Within HSEsol, an atomically thin sheet of diantimony trisulfide (Sb2S3) (space group R-3m, rhombohedral) (thickness of 2 layers) is found to have an E_vac − E_CBM of 5.11 eV.
In the lab, GaP (P63mc) shows a band gap of 2.19 eV (nanostructure, film, 10 K, photoluminescence excitation). Within rev-vdW-DF2, the (10-10) surface of wurtzite GaP (space group P63mc) (10.1 Å film) is found to have a calculated band gap E_g of 1.41 eV.
Within PBE+D3(BJ), Te2Se (space group C2) is found to have a volume of 28.9 Å³/atom.
gold monosulfide (AuS) (space group P63mc, hexagonal) was studied in GGA-PBEsol, where its volume equals 21.6 Å³/atom.
Within GGA-PBE, Hf3O6Sr (space group R3m, rhombohedral) is found to have a DOS within ~0.4 eV of E_F of 0.366 states/eV per atom.
CMo2Si (space group Pmn21, orthorhombic) was studied in SevenNet-0 (machine-learned potential), where its heat of formation equals -0.20 eV atom⁻¹.
Within GGA-PBE, BCa3N3(110) (space group P4/mmm, tetragonal) (5.1 Å slab) is found to have a surface energy γ of 0.58 J/m^2.
The (11-20) surface of CSi3 (space group R3m) (6.8 Å film) was studied in GGA-PBEsol, where its vacuum work function equals 4.71 eV.
CGeSi2(100) (space group Pmn21, orthorhombic) (8.6 Å slab) was studied in WC, where its ionization potential equals 4.74 eV.
B2Be2TaV (space group P-6m2, hexagonal) was studied in GGA-PBE, where its DOS within ~0.4 eV of E_F equals 0.162 states/eV per atom.
C5Mo6(110) (space group C2/m, monoclinic) (13.3 Å slab) was studied in GGA-PBE, where its surface energy γ equals 1.87 J/m^2.
Within GGA-PBE, a neutral missing indium atom in Ag6InSn (space group P4/mmm, tetragonal) (32-atom supercell, referenced to the pure elements) is found to have a defect formation energy of 0.85 eV.
Within GGA-PBEsol, CuK2Na3Sb2 (space group R3m, rhombohedral) is found to have a harmonic average of the effective mass of holes over crystal directions of 0.433 m_0, a highest Γ-point phonon frequency of the simulation cell of 245.9 1/cm and an energy of mixing ΔE_mix (reference states: K5CuSb2 and Na5CuSb2, both in space group R-3m) of -17.04 meV/atom.
Within optB88-vdW, a neutral aluminum-on-gallium antisite defect in AlGaInN3 (space group P3m1, trigonal) (24-atom supercell, referenced to the pure elements) (remark: doubtful: it includes the strain energy of another functional's geometry) is found to have a defect formation energy of -2.63 eV.
N6P2SnTi (space group Imm2, orthorhombic) was studied in GGA-PBE, where its average nearest-neighbor distance around Sn (CN = 5) equals 2.094 Å.
Within r²SCAN, AuInO2 (space group R-3m, rhombohedral) is found to have a lattice parameter a of 3.325 Å and a lattice parameter c of 18.57 Å.